Calculated properties

Sc₂Pd₃Al (No. 164), (101̄0) facet, 11.7 Å thick film by HSEsol -> density of states within about 0.2 eV of the Fermi level 0.476 states/eV per atom
CdSn₄Te₅ (No. 87), (100) facet, 9.8 Å thick film by PBEsol -> surface energy 0.3 J/m²
MgVO3 (Cmcm), Ni substituting for Mg, 1 in 6 by r2SCAN -> net spin moment of the cell 8 μB, largest spin moment on one atom 1.643 μB
Y4Co4InGa (C2) by MS-B86bl (remark: doubtful: it includes the strain energy of another functional's geometry) -> formation energy -0.3 eV per atom
CoTeMoO₆ (No. 18) by r²SCAN-L (remark: not the ground state) -> largest spin moment on one atom 2.646 μB [expt.: ordered moment = 3.444 μB (single crystal, for Co, 5 K, single-crystal neutron diffraction)]
WAs2 (C2/m), neutral K interstitial, 36-atom cell, As-rich by HSE06 (remark: doubtful: it includes the strain energy of another functional's geometry) -> formation energy 8.2 eV
SrPdAs (No. 194), (112̄0) facet, 4.2 Å thick film by PBEsol -> surface energy 1.0 J/m²
SrZrSb₂O₈ (No. 65) by HSE06 -> density 5.758 g/cm³, mean distance to the nearest neighbour 2.021 Å, lattice constant a 6.806 Å, lattice constant b 7.205 Å, lattice constant c 6.473 Å, mean distance from Sb to its 4 nearest neighbours 1.984 Å
Ti₃WIr₂ (No. 123), (101) facet, 8.8 Å thick film by HSE06 (remark: doubtful: it includes the strain energy of another functional's geometry) -> surface energy 3.1 J/m²
La₅Ir₂Sn (No. 69) by AM05 -> density of states within about 0.4 eV of the Fermi level 0.982 states/eV per atom
CaCo₅ (No. 191), Hf-for-Ca substitution, 1 out of 6 by PBEsol -> density of states within about 0.4 eV of the Fermi level 1.329 states/eV per atom, spin polarisation near the Fermi level -70.82 %, net spin moment of the cell 44.91 μB, largest spin moment on one atom 1.667 μB
MgAl2GeN4 (I-42m), (100) surface, 4.5 Å film by LDA -> computed band gap 0.0 eV
Li₂RaSnSe₄ (No. 121) by PBEsol -> computed smallest direct gap 1.607 eV
ordered Sr₁.₅Ca₀.₅Zn (No. 123) by vdW-DF3-opt1 (remark: doubtful: it includes the strain energy of another functional's geometry) -> formation energy -0.1 eV per atom
ordered K₀.₂Na₀.₈I (No. 71) by HSE06 -> computed widest gap near the Fermi level 4.578 eV, computed gap between filled and empty levels 4.578 eV
Zr₂AgAl₂ (No. 127), (100) facet, 16.6 Å thick film by HSE06 -> computed band gap 0.0 eV
ordered Cd₀.₂₅Hg₀.₇₅O (No. 6) by MACE-MPA-0 (machine-learned potential) (remark: doubtful: it includes the strain energy of another functional's geometry) -> energy of mixing from HgO and CdO in the Pnma structure 42.38 meV/atom
Ti₃TaIn₂ (No. 123), (110) facet, 9.3 Å thick film by HSE06 -> computed band gap 0.0 eV
PbZrO₃ (No. 74), Sc-for-Zr substitution, 1 out of 6 by r2SCAN -> computed widest gap near the Fermi level 2.537 eV, computed gap between filled and empty levels 0.000 eV
Mg₂Sc₃Ni₂, (110) slab, about 11 Å thick, orientation given in the ordered crystal's axes, with lithium in place of the outermost magnesium by HSEsol -> net magnetic moment 0.1 μB per atom
MgCd₄Se₂Te₃ (No. 160), (112̄0) facet, 6.7 Å thick film by HSE06 -> computed smallest direct gap 2.372 eV
Ca2ScO3 (Immm), (001) surface, 9.9 Å film by HSE06 -> work function 3.4 eV
SrAg2TeS (Cmcm) by HSE06 -> volume 26 Å³ per atom
NaLi2Rh3S6 (R-3) by HSE12s -> bulk modulus 78 GPa
Pt₂Cu₃ (No. 84), (110) facet, 8.2 Å thick film by optPBE-vdW -> density of states within about 0.2 eV of the Fermi level 0.621 states/eV per atom
AgSbS2 (P2/c), (001) surface, 10.8 Å film by HSE06 -> ionization potential 5.9 eV
SrLa₃Pd₄As₄ (No. 12) by HSE06 -> density of states within about 0.4 eV of the Fermi level 0.188 states/eV per atom, energy of mixing from LaPdAs and SrPdAs in the P63/mmc structure -12.12 meV/atom
NaGeSb (No. 186), (101̄0) facet, 7.0 Å thick film by PET-OMat-S (machine-learned potential) -> surface energy 0.5 J/m²
TiMo2 (I4/mmm) by r²SCAN+SOC -> density of states within about 0.4 eV of the Fermi level 0.861 states/eV per atom
RbY2TlS4 (P-6m2), (11-20) surface, 10.0 Å film by HISS -> computed smallest direct gap 3.326 eV
ordered Ba₀.₂₅Sr₀.₇₅S (No. 123), neutral Sr vacancy (site 2 of 2), 32 atoms per supercell, pure elements as reference by r²SCAN+rVV10 -> formation energy 8.2 eV
β-WP₂, Li-for-W substitution, 1 out of 12 by r²SCAN+D3(BJ)+SOC -> density of states within about 0.4 eV of the Fermi level 0.208 states/eV per atom